First-principles data

B11 TiAu in P4/nmm
functional: SCAN
lattice constant a: 3.328 Å
unit cell dimension c: 5.972 Å
experimental value: a = 3.335, c = 6.028 Å

ScCu2 in I4/mmm, No. 139
functional: r2SCAN
lattice constant a: 3.272 Å
unit cell dimension c: 8.335 Å